{"compound": "Cu4Si", "space_group": "I4/m", "system": "+1.5% uniaxial strain along [001]", "method": "OFR2", "average volume per atom [Å³/atom]": 11.5}
{"compound": "AlNbO4", "space_group": "Cmmm, no. 65", "system": "(100) plane strained biaxially by +1%", "method": "r²SCAN", "average volume per atom [Å³/atom]": 10.5}
{"compound": "Hg3TeS2", "space_group": "C2, no. 5", "method": "r2SCAN+rVV10", "average volume per atom [Å³/atom]": 26.6}
{"compound": "InSb-IV", "space_group": "Cmcm, no. 63", "system": "uniaxially strained by -1.2% along [100]", "method": "r²SCAN", "remark": "doubtful: it relaxed to a cell whose proportions differ from the given one's by over 8%", "average volume per atom [Å³/atom]": 28.6, "experimental value": "unstrained InSb (F-43m): volume = 33.98 Å³/atom (diffraction)"}